Calculated properties

Compound	Symmetry	Case	expt.	Theory	Atomic volume [Å^3/atom]
HfPdPtAu	F222	-	-	PET-OMAD-S (machine-learned potential)	16.3
B2 RhGa	Pm3̄m	-	volume 13.55 Å³/atom (diffraction)	MACE-MPA-0 (machine-learned potential)	14.0
LaOsSi₃	I4mm	-	-	DFT-PBEsol	17.9
Mo2SiGe	Amm2	-	-	DFT (r2SCAN)	14.7
D03 triiron aluminide	-	biaxial ε∥ = +1.2%, (111) plane	-	LAK	13.1
BaLaZn₂Si₂	P3̄m1	-	-	hybrid DFT (HSE06)	24.8
rhombohedral perovskite BiAlO₃	-	-	-	TM	11.0
Mo₅Cu	P4/mmm	-	-	DFT (LDA)	14.5
elemental nitrogen (N)	P6₃/mmc	-	-	MACE-MPA-0+D3(BJ) (machine-learned potential)	26.1
ordered Mg₀.₆Zn₀.₄Se	R3̄m	-	-	r2SCANh	19.7
HfRh2Cu	Fm-3m	-	-	hybrid DFT (HSE06)	14.9
ZrTaRu2	P4/mmm	-	-	TM	16.4
corundum divanadium trioxide	R3̄c	biaxial ε∥ = +2%, (112̄0) plane	unstrained V2O3 (R-3c): volume 9.88 Å³/atom (diffraction)	DFT-PBEsol	9.6
NbSn₂	I4/mmm	-	NbSn2 (Fddd): volume 22.12 Å³/atom (diffraction)	DFT-PBEsol	20.3
Nb4W	R-3m	-	-	DFT-PBEsol	17.1
CsAgO2	C2/c	-	-	SevenNet-l3i5 (machine-learned potential)	25.6